AuGaSe2 in Cc
functional: rev-vdW-DF2
magnetization M: 0.00 μ_B/atom

tungsten sulfide selenide in P-3m1
functional: Boltzmann equation in r²SCAN+D4
ratio of coherence conductivity κc to total lattice thermal conductivity κL at 300 K (BTE with the r2SCAN functional): 0.00 %
lattice thermal conductivity (κxx + κyy + κzz)/3 at 300 K (r2SCAN, BTE): 55.06 W/m-K
mean phonon Γ/ω (r2SCAN+vdW, 300 K): 0.2 %
lowest directional κL at 300 K (r2SCAN+vdW): 1.86 W/m-K
max/min LTC anisotropy at 300 K (DFT-r2SCAN + BTE): 43.88

calcium metavanadate in C2/m
functional: r2SCAN meta-GGA
E_form: -2.83 eV per atom
measured: formation enthalpy -2.682 eV/atom (298 K, Kubaschewski's thermochemical tables)

Ga2Rh in Fm-3m
functional: r2SCAN meta-GGA
E_form: -0.48 eV per atom

As4CdGa4Se in R3m
functional: strained cells' levels (r²SCAN, without spin-orbit coupling)
deformation potential Ξ of the conduction band: 8.0 eV

F6HgNa3 in R3
functional: vdW-DF-cx
average volume per atom: 15.0 Å^3/atom

Hf3MgN4 in R-3m
functional: r2SCAN meta-GGA
magnetization M: 0.00 μ_B/atom

CdHg2S2Se in Imm2
functional: r²SCAN+rVV10
average volume per atom: 26.5 Å^3/atom

HfReSi in P-62m
functional: r²SCAN, from the Fermi surface
average Drude plasma frequency: 2.36 eV

Co3Mg2O8 in P-1
functional: r²SCAN+U
magnetization M: 0.00 μ_B/atom

Mg3InN in Pm-3m
functional: r2SCAN meta-GGA
E_form: -0.43 eV per atom

AlGa3P4 in I-42m, (211)-oriented surface
functional: r2SCAN meta-GGA
surface energy per unit area: 1.12 J m-2

B2La5N6 in C2/m, (310)-oriented surface
functional: r2SCAN meta-GGA
work function: 2.06 eV

2H epsilon-gallium(II) selenide
functional: ensemble Monte Carlo (on r²SCAN's valleys corrected by HSE06)
electron drift velocity at 20 kV/cm: 0.354 10⁷ cm/s

LaAg4Ga2 in Cmmm, (010) surface
functional: DFT (PBEsol)
surface energy per unit area: 1.08 J m-2

MgNTi3 in Pm-3m
functional: r2SCAN meta-GGA
bulk modulus K: 149 GPa

As2CrTi in P-3m1
functional: r2SCAN meta-GGA
shear modulus of elasticity: 71 GPa
elastic modulus: 173 GPa

Na2HgSiTe4 in I-42m
functional: r2SCAN meta-GGA
clamped-ion permittivity ε∞ computed with the r2SCAN functional: 8.48

N3SiV4 in Cmcm
functional: r2SCAN meta-GGA
average volume per atom: 10.1 Å^3/atom

NNaSn in P63mc
functional: HSE06+D3
magnetization M: 0.00 μ_B/atom

Cu8Mn in I4/mmm
functional: r2SCAN meta-GGA
bandwidth of hyperbolic dispersion: 0.00 eV
CIE 1976 a,b chroma: 4
lightness in CIE L*a*b* colour space: 84
a* (+ red, − green): 0.00
color coordinate b*: 4
minimum plasma energy over polarizations: 5.46 eV

Co6Sm3Sn5 in Immm
functional: DFT (PBEsol)
E_form: -0.38 eV per atom

CuBe2GaSe4 in I-42m
functional: r2SCAN meta-GGA
shear modulus of elasticity: 42 GPa
elastic modulus: 107 GPa

ScSn2 in Cmcm
functional: Ziman's formula (on r²SCAN's electron-phonon coupling, with PBEsol's spin-orbit correction)
temperature coefficient of the phonon-limited resistivity at 300 K (r2SCAN, with any spin-orbit correction): 0.353 % per K

B2 InY
functional: r2SCAN meta-GGA
magnetization M: 0.00 μ_B/atom

Ta2Co in I4/mcm
functional: the Boltzmann equation for a metal (on r²SCAN's electron-phonon coupling, with PBEsol's spin-orbit correction)
r2SCAN electron mean free path at 300 K, including any spin-orbit correction: 2.4 nm
resistivity due to phonon scattering at 300 K, calculated with the r2SCAN functional and any correction for spin-orbit interaction: 63.47 uOhm cm
r2SCAN resistivity of a square wire of width 8 nm at 300 K, including any spin-orbit correction: 72.7 uOhm cm
r2SCAN Drude scattering time τ of electrons at 300 K, including any SOC correction: 7.0 fs
resistivity anisotropy ρ_max/ρ_min: 1.09
phonon-limited electrical resistivity at 300 K in the lowest-resistivity direction: 61.71 uOhm cm

B4CrY in Pbam
functional: Boltzmann equation in r²SCAN
remark: without scattering by electrons or spins
max/min LTC anisotropy at 300 K (DFT-r2SCAN + BTE): 1.26
lowest directional κL at 300 K (r2SCAN, phonon BTE): 46.53 W/m-K
directionally averaged lattice contribution to the thermal conductivity at 300 K (DFT, r2SCAN): 51.47 W/m-K

CuSi in Immm
functional: r²SCAN, with independent particles
optical constant k of the film at 365 nm: 2.40
film RI at 365 nm: 2.22

Ga2O4Pb in Ama2
functional: r2SCAN meta-GGA
density ρ: 6.43 g/cc
decomposition energy (negative if stable): 1 meV/atom
cohesive energy (E_coh): 4.68 eV per atom

AlIn3Sb4 in P-43m
functional: Boltzmann equation in r²SCAN+rVV10
ratio of coherence conductivity κc to total lattice thermal conductivity κL at 300 K (BTE with the r2SCAN functional): 0.87 %
max/min LTC anisotropy at 300 K (DFT-r2SCAN + BTE): 1.00
lowest directional κL at 300 K (r2SCAN, phonon BTE): 12.19 W/m-K
average phonon broadening relative to mode frequency at 300 K from the BTE with the r2SCAN functional: 0.75 %
direction-averaged lattice thermal conductivity κL at 300 K from dispersion-corrected r2SCAN: 12.2 W/m-K

RhTa5 in C2/m
functional: r²SCAN+rVV10
shear modulus of elasticity: 90 GPa
elastic modulus: 238 GPa

Be3O4Zn in I-42m
functional: r2SCAN meta-GGA
max. principal κL (300 K, BTE, r2SCAN): 41.07 W/m-K